At the vdW-DF3-opt2 level, CaInGeH (P3m1) (remark: without LO-TO splitting) shows a highest Γ-point phonon frequency of 1129 cm^-1.
At the LDA (VWN) level, Al$_2$GaInN$_4$ (R$\bar{3}$m) (biaxial ε$_∥$ = +1%, (0001) plane) shows a calculated minimum direct band gap of 2.155 eV.
Experiment gives unstrained Lu3NbO7 (alloy, Fm-3m) a band gap of 3.8 eV (absorption edge in optical transmission). At the hybrid DFT (HSE06) level, Lu$_3$NbO$_7$ (Cmcm) (constrained to the La$_3$NbO$_7$ lattice) shows a calculated energy band gap of 4.20 eV.
At the r²SCAN+rVV10 level, Cd6SSe2Te3 (Pm) shows a formation energy per atom of -0.62 eV per atom.
According to r²SCAN+SOC, Na$_2$PSe$_4$Tl (I$\bar{4}$2m) has a reciprocal of the direction-averaged inverse hole effective mass of 1.313 m₀.
At the SevenNet-l3i5 (machine-learned potential) level, AlOPZn (Pca2$_1$) shows an isotropic shear modulus μ (Hill approximation) of 32.74 GPa, a Hill Young's modulus E$_H$ of 86.64 GPa, a Poisson's ratio ν$_H$ in the Hill approximation of 0.323, a longitudinal wave velocity of the polycrystalline aggregate of 5.832 km s⁻¹, a S-wave velocity of the polycrystalline material of 2.981 km s⁻¹ and a Debye temperature derived from elastic moduli of 397.1 K.
According to HISS+SOC, Ge$_2$W (I4/mmm) has a wavenumber of the lowest-lying optical phonon at the Brillouin zone centre (negative if imaginary) of 172.3 cm^-1.
According to hybrid DFT (HSE06), Ge$_3$S$_2$Sn$_2$Te$_3$ (Cm) (under uniaxial strain of +1% in the [100] direction) has a length of lattice vector a of 7.784 Å, a length of lattice vector b of 4.139 Å, a lattice constant c of 16.89 Å, a volumetric mass density of 5.534 g cm⁻³, a mean nearest-neighbor separation of 2.670 Å and a d$_{min}$(Ge–first shell) of 2.441 Å.
According to DFT (r2SCAN), Al$_3$Ni$_2$Y (P6/mmm) has a volumetric mass density of 5.071 g cm⁻³, a mean nearest-neighbor separation of 2.582 Å, a length of lattice vector a of 5.230 Å, a lattice constant c of 3.970 Å and a mean distance d$_{avg}$ of the 6 nearest atoms from the Ni site of 2.494 Å.
According to DFT (r2SCAN), Rh$_2$ScSi$_2$ (I4/mmm) (constrained to the ScCu$_2$Si$_2$ lattice) has an intrinsic resistivity at 300 K of 12.0 μΩ·cm.
According to rVV10, 2H-TaSe2 (P63/mmc) (+1.6% uniaxial strain along [1-100]) has a density of states N(E) averaged over approximately E$_F$ ± 0.2 eV of 0.871 states/eV per atom, a strain energy per atom of 2.249 meV/atom and a tension-positive uniaxial stress of 1.977 GPa.
According to BEEF-vdW, Ag$_5$Ba$_2$LaSSe$_5$ (Cm) has a conduction-band effective mass of 0.25 m₀.